DFT results

Compound & Space group & Case & lab value & Theory & Result \\
\hline
MoW$_2$GeC$_4$ & No. 156 & +1% biaxial strain in the (11-20) plane & - & r2SCAN & cell length a 3.190 Å; lattice constant c 11.65 Å; density 9.553 g/cc; average distance from each atom to its closest neighbor 1.996 Å; minimum distance from C to its nearest neighbors 1.945 Å; largest C–ligand distance in the first coordination shell 2.105 Å \\
InAgNiAu & No. 22 & - & - & PBEsol & cell length a 5.630 Å; length of lattice vector b 5.603 Å; lattice constant c 8.106 Å; density 12.43 g/cc; average distance from each atom to its closest neighbor 2.802 Å; mean separation ⟨d⟩ between silver and its 12 closest neighbors 2.827 Å \\
ordered PbS$_{0.5}$Se$_{0.25}$Te$_{0.25}$ & No. 160 & - & - & PBEsol & cell length a 4.303 Å; lattice constant c 42.13 Å; density 8.109 g/cc; average distance from each atom to its closest neighbor 3.014 Å \\
Y5In & P4/mmm & - & - & r2SCAN & cell length a 3.614 Å; lattice constant c 14.36 Å; density 4.954 g/cc; average distance from each atom to its closest neighbor 3.441 Å; mean separation ⟨d⟩ between indium and its 8 closest neighbors 3.271 Å \\
ordered ZnS$_{0.5}$Se$_{0.5}$ & No. 115 & +1.6% biaxial strain in the (001) plane & - & r2SCAN & cell length a 3.973 Å; lattice constant c 10.83 Å; density 4.699 g/cc; average distance from each atom to its closest neighbor 2.394 Å; minimum distance from S to its nearest neighbors 2.362 Å; largest S–ligand distance in the first coordination shell 2.363 Å \\
InS & R3m & -2.4% biaxial strain in the (0001) plane & unstrained InS (orthorhombic, Pnnm): density = 5.2 g/cm³ (298 K) & r2SCAN+D3(BJ) & cell length a 3.777 Å; lattice constant c 24.82 Å; density 4.772 g/cc; average distance from each atom to its closest neighbor 2.499 Å; minimum distance from S to its nearest neighbors 2.499 Å; largest S–ligand distance in the first coordination shell 2.499 Å \\
Cu2GeS2Te & Imm2 & -1% uniaxial strain along [010] & - & r2SCAN & cell length a 3.938 Å; length of lattice vector b 11.35 Å; lattice constant c 5.575 Å; density 5.218 g/cc; average distance from each atom to its closest neighbor 2.318 Å; minimum distance from Te to its nearest neighbors 2.602 Å \\
AgAuNb & No. 67 & - & - & r2SCAN & cell length a 3.834 Å; length of lattice vector b 4.204 Å; lattice constant c 13.03 Å; density 12.58 g/cc; average distance from each atom to its closest neighbor 2.845 Å \\
Hg$_2$AgBSe$_4$ & No. 82 & +1.6% biaxial strain in the (001) plane & - & r2SCAN & cell length a 5.901 Å; lattice constant c 11.20 Å; density 7.120 g/cc; average distance from each atom to its closest neighbor 2.309 Å; minimum distance from Hg to its nearest neighbors 2.676 Å; largest Hg–ligand distance in the first coordination shell 2.764 Å \\
CuNi$_2$Ru & No. 187 & - & - & r2SCAN & cell length a 2.576 Å; lattice constant c 8.104 Å; density 10.05 g/cc; average distance from each atom to its closest neighbor 2.510 Å; minimum distance from Ru to its nearest neighbors 2.521 Å; largest Ru–ligand distance in the first coordination shell 2.576 Å \\
Sn$_2$GeSSe$_5$ & No. 156 & - & - & r2SCAN+rVV10 & cell length a 3.726 Å; lattice constant c 18.43 Å; density 5.524 g/cc; average distance from each atom to its closest neighbor 2.639 Å \\
ordered SnS$_{0.2}$Se$_{0.6}$Te$_{0.2}$ & No. 160 & - & - & r2SCAN & cell length a 4.262 Å; lattice constant c 53.80 Å; density 5.828 g/cc; average distance from each atom to its closest neighbor 2.896 Å; minimum distance from Se to its nearest neighbors 2.880 Å; largest Se–ligand distance in the first coordination shell 3.206 Å \\
Fe$_2$LaP$_2$ & No. 139 & at 6 GPa & Fe2LaP2 (I4/mmm) at ambient pressure: a = 3.838, c = 11.006 Å (295 K) & r2SCAN & cell length a 3.764 Å; lattice constant c 10.68 Å; density 6.862 g/cc; average distance from each atom to its closest neighbor 2.353 Å; mean distance between the iron site and the 4 closest atoms 2.165 Å \\
Mg2NF & I41/amd & - & a = 4.186, c = 10.042 Å (tetragonal, powder X-ray diffraction), density = 3.07 g/cm³ (tetragonal, X-ray density, powder X-ray diffraction) & r2SCAN & cell length a 4.161 Å; lattice constant c 10.04 Å; density 3.118 g/cc; average distance from each atom to its closest neighbor 2.114 Å; minimum distance from N to its nearest neighbors 2.114 Å; largest N–ligand distance in the first coordination shell 2.133 Å \\
zinc silicon nitride (ZnSiN$_2$) & No. 122 & at 5 GPa & - & r2SCAN & cell length a 4.412 Å; lattice constant c 8.241 Å; density 5.031 g/cc; average distance from each atom to its closest neighbor 1.808 Å; minimum distance from N to its nearest neighbors 1.736 Å; largest N–ligand distance in the first coordination shell 1.736 Å \\
MgPbSSe & No. 186 & at 1 GPa & - & r2SCAN+rVV10 & cell length a 4.004 Å; lattice constant c 15.19 Å; density 5.394 g/cc; average distance from each atom to its closest neighbor 2.579 Å; mean distance between the magnesium site and the 4 closest atoms 2.486 Å \\